{"formula": "NiCo₂Al₆", "sg": "P4/mmm, #123", "case": "external pressure of 4 GPa", "xc": "PBE", "unit-cell parameter a [angstrom]": 4.082, "c [angstrom]": 7.884, "ρ_calc [g/cm^3]": 4.279, "mean NN distance [angstrom]": 2.420}
{"formula": "Cd₂SSe", "sg": "P4̄m2, #115", "xc": "PBE", "unit-cell parameter a [angstrom]": 4.277, "c [angstrom]": 6.049, "ρ_calc [g/cm^3]": 5.039, "mean NN distance [angstrom]": 2.599, "minimum first-shell coordination distance d_min of Cd [angstrom]": 2.578, "d_max from Cd to its first coordination shell [angstrom]": 2.662}
{"formula": "forsterite (Mg₂SiO₄)", "sg": "Pnma, #62", "experiment": "a = 10.198, b = 5.979, c = 4.749 Å (diffraction, on the paper's own axes), density 3.22 g/cm³ (forsterite, specific gravity)", "xc": "PBEsol", "unit-cell parameter a [angstrom]": 10.19, "cell length b [angstrom]": 5.980, "c [angstrom]": 4.763, "ρ_calc [g/cm^3]": 3.219, "mean NN distance [angstrom]": 1.763, "closest interatomic contact involving magnesium [angstrom]": 2.044}
{"formula": "SnSiO₄", "sg": "Cmmm, #65", "case": "biaxial ε∥ = +0.75%, (001) plane", "xc": "PBEsol", "unit-cell parameter a [angstrom]": 6.322, "cell length b [angstrom]": 6.485, "c [angstrom]": 2.942, "ρ_calc [g/cm^3]": 5.803, "mean NN distance [angstrom]": 1.846, "minimum first-shell coordination distance d_min of Si [angstrom]": 1.775}